CaBe2Ge2 (P4/nmm), Hf replacing Ca, 1 in 8 by DFT (r2SCAN) → DOS within ~0.4 eV of E_F 0.167 states/eV per atom
Hf4CN3 (I4/mmm) by DFT (r2SCAN) → DOS within ~0.4 eV of E_F 0.225 states/eV per atom
FeB-type HfSi, neutral native Hf interstitial, 32-atom cell by DFT (r2SCAN) → DOS within ~0.4 eV of E_F 0.362 states/eV per atom
Pb3Ge2Si (P3m1), neutral Pb-site vacancy (next to 4 Ge), 24-atom cell by DFT (PBEsol) → DOS within ~0.4 eV of E_F 0.311 states/eV per atom
LiOsO3 (R-3c) by DFT (r2SCAN) → DOS within ~0.4 eV of E_F 0.542 states/eV per atom
CoFe (C2/m), neutral Fe-site vacancy (next to 4 Co and 4 Fe), 24-atom cell by DFT (PBE) → DOS within ~0.4 eV of E_F 0.821 states/eV per atom, spin polarization near E_F -55.79 %, net spin magnetic moment per cell 49.93 Bohr magnetons, largest on-site spin moment 2.763 Bohr magnetons
Ga6N5As (P3m1), neutral N-site vacancy (site 4 of 5), 36-atom cell by vdW-DF-C09 → DOS within ~0.4 eV of E_F 0.171 states/eV per atom
Ta5NbC3 (P1), neutral antisite Nb on the C sublattice (next to 1 Nb and 5 Ta), 36-atom cell by DFT (r2SCAN) → DOS within ~0.4 eV of E_F 0.393 states/eV per atom
HfNbO4 (P-4m2) by DFT (PBE) (remark: doubtful) → DOS within ~0.4 eV of E_F 0.516 states/eV per atom
ZrTaB2 (R-3m), Cl replacing B, 12.5% Cl by DFT (r2SCAN) → DOS within ~0.4 eV of E_F 0.284 states/eV per atom
Hf3Zr2N5 (R-3m), neutral Zr vacancy, 30-atom cell by DFT (r2SCAN) → DOS within ~0.4 eV of E_F 0.255 states/eV per atom
SnGe2 (P-3m1), Al replacing Sn, 1 in 8 by DFT (PBE) (remark: doubtful) → DOS within ~0.4 eV of E_F 0.142 states/eV per atom
Fe2Pt3Ni3 (P4mm) by WC → DOS within ~0.4 eV of E_F 0.928 states/eV per atom, spin polarization near E_F -50.18 %, largest on-site spin moment 3.196 Bohr magnetons
tetragonal Nb4N3, S replacing N (site 1 of 2), 1 in 15 by DFT (PBE) → DOS within ~0.4 eV of E_F 0.433 states/eV per atom
BaAl4 (I4/mmm), neutral Al vacancy (4-fold site), 45-atom cell by PBE+D3(BJ) → DOS within ~0.4 eV of E_F 0.285 states/eV per atom
Li2AuAlAs2 (R3m) by revPBE+D3(BJ) → DOS within ~0.4 eV of E_F 0.124 states/eV per atom
WGe2 (Immm), Ta replacing W, under +0.8% of biaxial strain in the (100) plane, 1 in 9 by DFT (r2SCAN) → DOS within ~0.4 eV of E_F 0.276 states/eV per atom
TaNb2V3N6 (P-6m2) by RPBE → DOS within ~0.4 eV of E_F 0.192 states/eV per atom
MoRe3S4Te4 (R3m) by DFT (PBE) (remark: doubtful) → DOS within ~0.4 eV of E_F 0.244 states/eV per atom
InGa2As2Bi (P3m1), Te substituting for Bi, 1 in 4 by DFT (PBEsol) → DOS within ~0.4 eV of E_F 0.186 states/eV per atom
SiC (Pm) by GFN1-xTB (tight binding) → DOS within ~0.4 eV of E_F 0.120 states/eV per atom
Ta3VO8 (Cmmm), neutral Ta vacancy (site 2 of 2), 24-atom cell by DFT (PBE) → DOS within ~0.4 eV of E_F 0.232 states/eV per atom, spin polarization near E_F 79.46 %, net spin magnetic moment per cell 2.999 Bohr magnetons, largest on-site spin moment 1.259 Bohr magnetons
half-Heusler MnPtSb by DFT (r2SCAN) → DOS within ~0.4 eV of E_F 0.281 states/eV per atom, spin polarization near E_F 48.15 %, largest on-site spin moment 4.068 Bohr magnetons [measured: ordered moment 4.02 μB (for Mn, the spin part alone, by x-ray magnetic circular dichroism)]
hexagonal close-packed Os by optB88-vdW → DOS within ~0.4 eV of E_F 0.613 states/eV per atom
δ3-MoN, S replacing N (site 2 of 2), 1 in 16 by DFT (PBE) (remark: doubtful: the average over energy may be far from the value at the Fermi level itself, and can even change the other way) → DOS within ~0.4 eV of E_F 0.426 states/eV per atom
SnPtSe4 (P-3m1), Cr replacing Pt, 1 in 4 by r²SCAN+rVV10 → DOS within ~0.4 eV of E_F 0.208 states/eV per atom, spin polarization near E_F 11.21 %, net spin magnetic moment per cell 2.758 Bohr magnetons, largest on-site spin moment 2.944 Bohr magnetons
NiCu3 (Cmmm), neutral Cu-site vacancy (next to 10 Cu and 2 Ni), 32-atom cell by DFT (PBEsol) → DOS within ~0.4 eV of E_F 0.573 states/eV per atom
Al4Zr2C5 (R-3m), Sn replacing Al (site 2 of 2), 25% Sn by DFT (r2SCAN) → DOS within ~0.4 eV of E_F 0.102 states/eV per atom
rock-salt TaC by DFT-LDA (remark: doubtful) → DOS within ~0.4 eV of E_F 0.306 states/eV per atom
GaAl3 (Cmmm) by DFT (PBE) → DOS within ~0.4 eV of E_F 0.395 states/eV per atom
Al2PAs (R-3m) by DFT (r2SCAN) → DOS within ~0.4 eV of E_F 0.285 states/eV per atom
Si4GeC3 (P-43m), P replacing Ge, 1 in 4 by DFT (PBEsol) → DOS within ~0.4 eV of E_F 0.051 states/eV per atom